LDA gives ordered W0.5Mo0.5O3 (space group P4mm) an E_f of -2.38 eV atom⁻¹.

r2SCAN predicts that wolframite nickel tungstate ((001)-plane biaxial strain: -1.5%) has a computed electronic band gap of 1.51 eV. When unstrained NiWO4 (monoclinic wolframite, P2/c) is measured, the band gap is 3.0 eV (powder, 300 K, optical absorption).